At the HSE06 level, CaLaIrZn intermetallic (space group #38) shows a formation energy of -0.5 eV atom⁻¹. At the LDA level, TaPd₂Cu intermetallic (space group #139) (remark: doubtful: it includes the strain energy of another functional's geometry) shows a formation energy of -0.4 eV atom⁻¹. At the SOGGA level, Bi₂AsSe₂ (space group #12) (remark: doubtful: it includes the strain energy of another functional's geometry) shows a formation energy of -0.2 eV atom⁻¹. At the MACE-MPA-0 (machine-learned potential) level, Ag2HgSiS3Se (space group Cm) shows a formation energy of -0.3 eV atom⁻¹. At the PET-OMat-S (machine-learned potential) level, Al₃InAsSb₃ (space group #156) shows a formation energy of -0.2 eV atom⁻¹. At the SCAN level, CuSi (copper silicide) (space group #194) (remark: doubtful: it includes the strain energy of another functional's geometry) shows a formation energy of 0.4 eV atom⁻¹. At the PBEsol level, Cr₃Cu intermetallic (space group #65) shows a formation energy of 0.2 eV atom⁻¹. At the PBEsol level, HgGaC4N4S4 (space group I-4) shows a formation energy of 0.2 eV atom⁻¹. At the r2SCAN level, americium dioxide (AmO₂) (space group #136) shows a formation energy of -3.1 eV atom⁻¹. Measurements on AmO2 (Fm-3m) find a formation enthalpy of -932.3 kJ/mol (298 K, solution calorimetry). At the LDA level, LaSc6InN8 (space group C2/m) (remark: doubtful: it includes the strain energy of another functional's geometry) shows a formation energy of -1.8 eV atom⁻¹. At the HSE06 level, Cd₂CoPtN (cadmium cobalt platinum nitride) (space group #123) shows a formation energy of 0.3 eV atom⁻¹. At the r2SCAN level, HfNb₂MoAs₄ (hafnium niobium molybdenum arsenide) (space group #25) shows a formation energy of -0.7 eV atom⁻¹. At the r2SCAN+D3(BJ) level, VHf₂S₄Te₂ (space group #8) shows a formation energy of -1.3 eV atom⁻¹. According to HSE06, AgZnTe₂ (silver zinc telluride) (space group #38) (remark: doubtful: it includes the strain energy of another functional's geometry) has a formation energy of -0.2 eV atom⁻¹. According to AM05, ZrMn2Pd9 (space group P4/mmm) (remark: doubtful: it includes the strain energy of another functional's geometry) has a formation energy of -0.4 eV atom⁻¹. At the r2SCAN level, ZnCdSn4O6 (space group Pm) shows a formation energy of -1.3 eV atom⁻¹. According to LDA, In₂ZnPdIr₂Nb₃ (space group #38) (remark: doubtful: it includes the strain energy of another functional's geometry) has a formation energy of -0.3 eV atom⁻¹. At the PET-MAD-S 1.6+D3(BJ) (machine-learned potential) level, SrCaP₂Te₃Se₃ (space group #1) shows a formation energy of -0.9 eV atom⁻¹. According to PBEsol, TiCr₅Ga₂ intermetallic (space group #115) has a formation energy of -0.1 eV atom⁻¹. According to MACE-MPA-0 (machine-learned potential), YTaN2O (space group Fmmm) has a formation energy of -1.9 eV atom⁻¹. According to WC, HfW₂TaC₄ (hafnium tungsten tantalum carbide) (space group #12) (remark: doubtful: it includes the strain energy of another functional's geometry) has a formation energy of -0.4 eV atom⁻¹. According to r2SCAN, tantalum dioxide (TaO₂) (space group #225) has a formation energy of -2.5 eV atom⁻¹. According to AM05, tetragonal molybdenum monoboride (remark: doubtful: it includes the strain energy of another functional's geometry) has a formation energy of -0.6 eV atom⁻¹. When MoB (I41/amd) is measured, the formation enthalpy is -104 kJ/mol (at 298 K). At the rev-vdW-DF2 level, Mo₃TaSe₃Te₅ (space group #156) shows a formation energy of -0.4 eV atom⁻¹.